half-Heusler ZrCoSb | vdW-DF2 | volume 20.4 Å³/atom
orthorhombic Fe7C3 (Pnma, orthorhombic) | vdW-DF-cx | volume 8.8 Å³/atom; vs lab value: volume 9.31 Å³/atom (diffraction)
Ba1 F4 Mg1 (Cmc21, orthorhombic) | optB88-vdW, Reuss's bound, as under hydrostatic pressure | bulk modulus 56 GPa; vs lab value: bulk modulus 60.65 GPa (orthorhombic, 293 K, adiabatic, Hill average of single-crystal constants, ultrasonic pulse)
chalcopyrite ZnSiP2 (I-42d, tetragonal) | optB86b-vdW | isotropic shear modulus 54.3 GPa | isotropic Young's modulus 135 GPa | isotropic Poisson's ratio 0.244 | elastic constant C11 138 GPa | elastic constant C12 60.3 GPa | elastic constant C13 64.8 GPa
zircon-type YVO4 | revPBE+D3 (remark: of the electrons alone, at long wavelengths) | refractive index 2.05 | birefringence 0.200; vs lab value: refractive index 1.98 (zircon type, at 589 nm, synthetic), size of the birefringence 0.23 (tetragonal, single crystal, at 589 nm)
Bi3 Cl1 O4 (C2/c, monoclinic) | r²SCAN | formation energy -1.34 eV/atom
Gd1 Pd1 (Cmcm, orthorhombic) | HSE06 | formation energy -0.93 eV/atom; vs lab value: formation enthalpy -165.2 kJ/mol (powder, direct synthesis calorimetry)
Rb2TeI6 (Fm-3m) | PBE | theoretical least direct gap 1.65 eV
half-Heusler TiCoSn | rev-vdW-DF2 | lattice constant a 5.911 Å; vs lab value: a = 6.009 Å (diffraction)
rock-salt YbAs | optB86b-vdW | bulk modulus 63 GPa; vs lab value: bulk modulus 85 GPa (295 K, synchrotron powder X-ray diffraction under pressure)
rock-salt PbSe | HSEsol | volume 28.3 Å³/atom; vs lab value: volume 28.71 Å³/atom (diffraction)
monticellite (CaMgSiO4) (Pnma) | PBE | volume 12.5 Å³/atom; vs lab value: volume 12.24 Å³/atom (diffraction)
Pb2O3 (P21/c) | HSE06+D3 | theoretical least direct gap 2.31 eV
rock-salt AgF (Fm-3m, cubic) | PBE+D3 | lattice constant a 4.960 Å; vs lab value: a = 4.92 Å (cF8)
B1 KF | vdW-DF2 | longitudinal speed of sound 4.90 km/s | transverse speed of sound 2.76 km/s | Debye temperature 332 K; vs lab value: longitudinal speed of sound 4.618 km/s (rock salt, 295 K, Hill average of single-crystal constants, ultrasonic pulse), transverse speed of sound 2.587 km/s (298 K), Debye temperature 328 K (NaCl structure, 298 K, from elastic constants)
orthorhombic YFeO3 | PBEsol | spin moment of Fe 3.44 μB
rock-salt BaS, lattice parameters and atomic positions from r2SCAN+rVV10 | RPA | bulk modulus 48 GPa; vs lab value: bulk modulus 55.1 GPa (high-pressure X-ray diffraction)
orthorhombic K3SbS4 | BEEF-vdW | volume 31.2 Å³/atom; vs lab value: volume 29.12 Å³/atom (diffraction)
Cr5B3 (I4/mcm) | PET-OMATPES (a learned potential that was trained on r²SCAN), at its own relaxed structure and not DFT's | formation energy -0.43 eV/atom; vs lab value: formation enthalpy -248.9 kJ/mol (tetragonal, 298 K)
α-Na2B4O7 | MS2 | volume 11.2 Å³/atom; vs lab value: volume 11.34 Å³/atom (298 K, diffraction)
LiCa3OsO6 (R-3c) | MS2 | volume 12.0 Å³/atom; vs lab value: volume 12.17 Å³/atom (290 K, diffraction)
Eu3 In2 P4 (Pnnm, orthorhombic) | HSEsol | volume 25.1 Å³/atom; vs lab value: volume 25.59 Å³/atom (90 K, diffraction)
monoclinic Cu2GeS3 | r²SCANh | isotropic shear modulus 37.3 GPa | isotropic Young's modulus 97.2 GPa | isotropic Poisson's ratio 0.302 | elastic constant C11 144 GPa | elastic constant C12 55.5 GPa | elastic constant C13 47.2 GPa
wurtzite CdS, lattice parameters and atomic positions from r2SCAN+rVV10 | HISS | theoretical least direct gap 2.70 eV; vs lab value: band gap 2.4 eV (bulk)
β-Ge3N4 (P63/m, hexagonal) | AM05 | formation energy -0.11 eV/atom; vs lab value: Ge3N4 (phase not stated): formation enthalpy -15.7 kcal/mol, or -0.0973 eV/atom (298 K)
Zr2SnC MAX phase | LAK | isotropic shear modulus 85.8 GPa | isotropic Young's modulus 211 GPa | isotropic Poisson's ratio 0.229 | elastic constant C11 233 GPa | elastic constant C12 70.4 GPa | elastic constant C13 78.7 GPa; vs lab value: Young's modulus 178 GPa
Tl2BiP2S7 (C2/c) | B3LYP (remark: it relaxed far from the starting structure) | theoretical least direct gap 3.45 eV
B1 H4 K1 (P42/nmc, tetragonal) | LDA | lattice constant a 4.503 Å | lattice constant c 6.330 Å; vs lab value: a = 4.684, c = 6.571 Å (low-temperature tetragonal, below 197 K)
sulvanite Cu3VS4 (P-43m) | HSE06+D3 | theoretical least direct gap 2.42 eV
wolframite-type MgWO4 | HSEsol | isotropic shear modulus 71.6 GPa | isotropic Young's modulus 186 GPa | isotropic Poisson's ratio 0.299 | elastic constant C11 238 GPa | elastic constant C12 106 GPa | elastic constant C13 108 GPa
α-P4S3 | r²SCAN | volume 27.0 Å³/atom; vs lab value: volume 24.29 Å³/atom (diffraction)
GdFeO3 perovskite | r²SCAN+U (remark: in its own antiferromagnetic order) | net magnetic moment 0.00 μB/atom; vs lab value: saturation moment per atom 0.0098 μB (orthoferrite, in a saturating field, weak ferromagnetic moment of canted antiferromagnet)